Computed values

BiKSTe [R3m] was studied in r²SCAN, where its volume equals 32.0 Å³ per atom.
Within WC, In2AgPSe2 [I-4m2] ((001)-plane biaxial strain: +1%) is found to have a volume of 26.8 Å³ per atom.
Within MS2, CuPt-ordered AlGaAs2 [R3m] (at 1.5 GPa) is found to have a volume of 22.5 Å³ per atom.
PtCu2 [C2/m] was studied in HSE, where its volume equals 13.1 Å³ per atom.
Within TPSS, CsH [R3m] is found to have a volume of 32.4 Å³ per atom. In experiments on CsH (Fm-3m), the volume is 32.40 Å³/atom (diffraction).
Al3PNSb [P3m1] was studied in HSE, where its volume equals 19.3 Å³ per atom.
Within PET-OMat-S (machine-learned potential), AgLi4Br5 [R3m] is found to have a volume of 26.8 Å³ per atom.
MnCaBr5Cl [P1] was studied in r2SCAN+rVV10, where its volume equals 29.1 Å³ per atom.
Within GGA-PBEsol, vacancy-ordered double perovskite Cs2PtCl6 [Fm-3m] is found to have a volume of 29.3 Å³ per atom. Experimentally, it has a volume of 29.41 Å³/atom (diffraction).
LaI3 [Cmcm] was studied in HSE06+D3(BJ), where its volume equals 36.5 Å³ per atom.
Within mBEEF, tetragonal GeP [I4mm] is found to have a volume of 17.8 Å³ per atom. Experimentally, GeP (C2/m) has a volume of 20.75 Å³/atom (90 K, diffraction).
Mo2WTaC4 [Pmm2] was studied in r²SCAN, where its volume equals 10.6 Å³ per atom.
Within HSE, γ''-NbNi3 [I4/mmm] is found to have a volume of 11.9 Å³ per atom. Experiment gives it a volume of 12.14 Å³/atom (diffraction).
Within r²SCAN, Mg2NH [R-3m] is found to have a volume of 11.0 Å³ per atom.
In5N2P3 [R3m] was studied in r²SCAN, where its volume equals 21.4 Å³ per atom.
AlAuOSe [Cmme] was studied in MACE-MPA-0 (machine-learned potential), where its volume equals 16.3 Å³ per atom.
AuMoSe4 [P2/m] was studied in SevenNet-0 (machine-learned potential), where its volume equals 23.9 Å³ per atom.
Within HSE, CuLaCa [Cmcm] is found to have a volume of 31.6 Å³ per atom.
Within HSE, hexagonal close-packed Ru (uniaxial strain ε = +1% along [1-100]) is found to have a volume of 13.3 Å³ per atom. Measurements on unstrained Ru (P63/mmc) find a volume of 13.57 Å³/atom (diffraction).
Within r²SCAN, GeSe2O6 [P2_1/c] is found to have a volume of 14.2 Å³ per atom.
Within PET-MAD-S 1.6+D3(BJ) (machine-learned potential), Sc2S3 [P2_1/m] is found to have a volume of 21.3 Å³ per atom.
GaCuLaSc [F-43m] was studied in HSE, where its volume equals 22.4 Å³ per atom.
Within PBEsol+D3(BJ), CTe2 [Pa-3] (at 6 GPa) is found to have a volume of 22.2 Å³ per atom.
B2 CoFe [Pm-3m] (+1.2% biaxial strain in the (110) plane) was studied in rev-vdW-DF2, where its volume equals 11.4 Å³ per atom. Experiment gives unstrained CoFe (Pm-3m) a volume of 11.66 Å³/atom (diffraction).